formula  space group  system  method  remark  result  experimental value
Ba2IrNiO6  Fm-3m, no. 225  +3% isotropic strain within the (001) plane  DFT-r2SCAN  -  largest spin moment on one atom 1.751 μB  -
InAl2N3  P3m1, no. 156  pressure: 1.5 GPa  PET-OMAD-S (machine-learned potential)  -  mean lattice thermal conductivity at 300 K 77.12 W/(m K); lattice thermal conductivity across the c axis at 300 K 96.35 W/(m K); lattice thermal conductivity along the c axis at 300 K 38.67 W/(m K); mean lattice thermal conductivity at 300 K with a single isotope of each element 77.56 W/(m K)  -
VTi2SiC4  P3m1, no. 156  -  MACE-MPA-0 (machine-learned potential)  without LO-TO splitting  top optical phonon 656 cm-1  -
Sc3IrGaAl2Ge2  Amm2, no. 38  -  DFT-r2SCAN  -  electron-phonon coupling constant λ 0.282; electrons' mean free path at 300 K 8.052 nm  -
Ti3Mo2Pt  P4/mmm, no. 123  pressure: 4 GPa  DFT-PBEsol  without LO-TO splitting  top optical phonon 305 cm-1  -
ordered ZrTa0.5Nb0.5Ge  P-4m2, no. 115  -  MS1  -  density of states within about 0.2 eV of the Fermi level 0.390 states/eV per atom  -
NaAg2InCl6  R3, no. 146  -4.5% isotropic strain within the (0001) plane  DFT-PBEsol  -  static permittivity 8.4  -
EuGe2-type barium disilicide  -  under +3.6% shear between [0001] and [1-100]  DFT-PBEsol  -  calculated band gap 0.00 eV  unstrained BaSi2 (orthorhombic BaSi2 type, Pnma): band gap = 1.3 eV (300 K, indirect)
SrAlSiO4F  C2/c, no. 15  -  DFT-r2SCAN  -  mean electron mass 0.44 m_e  -
Ta2Nb3CN4  P3m1, no. 156  -  DFT-HSE06  -  calculated band gap 0.00 eV  -
SrAuF5  P-1, no. 2  -  DFT-PBEsol  -  density 5.170 g/cm³; mean distance to the nearest neighbour 2.034 Å; lattice constant a 4.592 Å; lattice constant b 4.641 Å; lattice constant c 6.317 Å; mean distance from the Sr site to its 6 nearest neighbours 2.481 Å  -
Bi2InSe4Cl  C2/m, no. 12  -  MS-PBEl  doubtful: it includes the strain energy of another functional's geometry  energy of formation -0.42 eV/atom  -
TaAl  I41/amd, no. 141  -  RPA@r2SCAN  -  energy of formation -0.20 eV/atom  TaAl (phase not stated): formation enthalpy = -19.2 kcal/mol (298 K)
CrNi2PtN  P4/mmm, no. 123  -  DFT (LDA)  -  density of states within about 0.4 eV of the Fermi level 1.168 states/eV per atom; spin polarisation near the Fermi level 26.90 %; largest spin moment on one atom 1.875 μB  -
ordered Ga0.8Al0.2P0.8As0.2  Imm2, no. 44  -  DFT-HSE06  -  calculated band gap 2.15 eV  -
WC-type molybdenum mononitride  -  -  DFT (LDA)  -  energy of formation -0.71 eV/atom  MoN (phase not stated): formation enthalpy = -17 kcal/mol
PbAl2Si2O8  P-3  -  DFT-PBEsol  without LO-TO splitting  top optical phonon 1144 cm-1  -
SrRu2S4O2  C2  +2% biaxial strain in the (001) plane  MACE-MPA-0 (machine-learned potential)  doubtful: it relaxed to a cell whose proportions differ from the given one's by over 8%  energy relative to the unstrained cell 1.333 meV/atom; mean in-plane stress, positive in tension 0.636 GPa  -
Li3Ga  Fm-3m, no. 225  -  DFT-HSE06  -  volume 16.0 Å³/atom  -
HfPtSe3Te  P3m1, no. 156  (0001) biaxial strain, ε_∥ = +1.5%, ε_⊥ = 0  LDA (VWN)  -  density of states within about 0.2 eV of the Fermi level 0.148 states/eV per atom  -
iron distannide  Fmmm, no. 69  -  DFT-PBEsol  -  volume 18.1 Å³/atom  FeSn2 (I4/mcm): volume = 18.92 Å³/atom (295 K, diffraction)
Cu6ZnAl  P-6m2, no. 187  -  PET-OMAD-S (machine-learned potential)  -  bulk modulus 138 GPa  -
CuIn3Sb2Te2  P-4m2, no. 115  -3% uniaxial deformation along [100]  DFT-HSE06  -  calculated smallest direct gap 0.452 eV  -
Al3AsSb2  P3m1, no. 156  -  DFT-r2SCAN  -  hole mass (harmonic mean over directions) 0.219 m_e  -
magnesium chromate  P21/c, no. 14  keeping the MgMoO4 lattice  DFT-HSE06  -  calculated band gap 4.32 eV  -
Ga2PbBr6  R3, no. 146  -1.5% isotropic strain within the (0001) plane  GLLB-SC  -  calculated smallest direct gap 4.132 eV  -
Al2SnSe  I-42d  +3% biaxial strain in the (110) plane  r2SCAN+D3(BJ)-ATM  without LO-TO splitting  top optical phonon 340 cm-1  -
Y6In2GaP3  C2/m, no. 12  +1% isotropic strain within the (010) plane  BLYP  -  density of states within about 0.4 eV of the Fermi level 0.529 states/eV per atom; energy relative to the unstrained cell 1.943 meV/atom; mean in-plane stress, positive in tension 1.059 GPa  -
silicon phosphide  P-3m1, no. 164  -  HSE12s  doubtful: it includes the strain energy of another functional's geometry  energy relative to the R-3m structure 3.09 meV/atom  -
V4AlZn5  P1  -  DFT-PBEsol  doubtful: the cell and its end members may not have kept one structure  energy of mixing from V2Al3 and V2Zn3 in the C2/m structure -8.780 meV/atom  -
zinc-blende cadmium telluride  F-43m, no. 216  +1.6% uniaxial deformation along [110]  DFT-r2SCAN  -  volume 35.4 Å³/atom  unstrained CdTe (F-43m): volume = 34.01 Å³/atom (diffraction)
CuAl2-type Ta2Ni  I4/mcm, no. 140  +3% isotropic strain within the (001) plane  DFT-PBEsol  -  volume 15.8 Å³/atom  unstrained Ta2Ni (I4/mcm): volume = 15.69 Å³/atom (diffraction)